Computed values

GeCrTe3 [No. 148], biaxially strained by +2% in the (0001) plane by PBE+D3(BJ) → largest spin moment on one atom 2.818 μB, energy relative to the unstrained cell 6.150 meV/atom, mean in-plane stress, positive in tension 1.946 GPa [measured: unstrained GeCrTe3 (layered van der Waals crystal, ferromagnetic, R-3): ordered moment = 3 μB (single crystal, for Cr, 10 K, magnetization)]